Calculated properties

## intermetallic MgHfPt2Bi2 (space group No. 122), (110) face, 9.1 Å film
hybrid DFT (HSE06) results
IP: 4.19 eV

## rubidium zinc oxide Rb2Zn3O4 (space group No. 15), neutral O vacancy (site 1 of 2), 36-atom cell, from the pure elements
DFT (PBEsol) results
energy of formation: 3.98 eV

## Nb2MoSe2Te4 (space group No. 156), Cl substituting for Se (site 1 of 2), 1 in 8
rev-vdW-DF2 results
remark: doubtful: it includes the strain energy of another functional's geometry
substitutional energy: 0.37 eV

## tantalum aluminum carbide Ta2AlC (space group No. 160), (11-20) face, 6.1 Å film
r²SCAN+D3(BJ)-ATM+SOC results
remark: doubtful: it includes the strain energy of another functional's geometry
surface formation energy: 3.15 J/m^2

## intermetallic BaRhPt2Ga4 (space group No. 166), neutral Ga vacancy (13-fold site), 32-atom cell, from the pure elements
PET-OMAD-S (machine-learned potential) results
energy of formation: 1.42 eV

## barium cobalt fluoride BaCo2F6 (space group No. 162), (11-20) face, 8.0 Å film
hybrid DFT (HSE06) results
E_vac − E_CBM: 2.20 eV

## yttrium copper tungsten oxide YCuW2O8 (space group No. 2)
vdW-DF-cx results
mean atomic volume: 12.8 A^3/atom
observed: YCuW2O8 (P1): volume = 12.59 Å³/atom (diffraction)

## intermetallic TaNbCo3Cu (space group No. 160), Ti substituting for Ta, 1 in 4
vdW-DF3-opt1 results
DOS near E_F (about ±0.4 eV): 1.354 states/eV per atom

## ordered In0.75Ga0.25S (space group No. 10), Te substituting for S (site 1 of 4), 1 in 16
hybrid DFT (HSE06) results
theoretical largest eigenvalue gap in the neighborhood of the Fermi level: 2.046 eV
theoretical gap between the highest occupied and lowest unoccupied levels: 2.046 eV

## intermetallic AgAl6 (space group No. 166), (11-20) face, 5.7 Å film
PET-MAD-S 1.6 (machine-learned potential) results
surface formation energy: 1.01 J/m^2

## francium thallium chloride FrTl2Cl3 (space group No. 139), (100) face, 9.4 Å film
hybrid DFT (HSE06) results
surface formation energy: 0.11 J/m^2

## L12 Ni3Si
MS-PBEl results
DOS near E_F (about ±0.4 eV): 0.583 states/eV per atom

## indium aluminum nitride InAl2N3 (space group No. 44), (100) face, 9.6 Å film
TPSS results
IP: 5.26 eV

## wurtzite ZnSe, Pb substituting for Zn, 1 in 18
DFT (r2SCAN) results
theoretical largest eigenvalue gap in the neighborhood of the Fermi level: 1.258 eV
theoretical gap between the highest occupied and lowest unoccupied levels: 1.258 eV
observed: undoped ZnSe (wurtzite, P63mc): band gap = 2.8 eV

## MgZn2Se2Te (space group No. 44), (100) face, 8.3 Å film
hybrid DFT (HSE06) results
E_vac − E_CBM: 3.25 eV

## copper chromium selenide Cu4CrSe4 (space group No. 121), neutral Cr vacancy, 36-atom cell, from the pure elements
SevenNet-l3i5 (machine-learned potential) results
energy of formation: 0.63 eV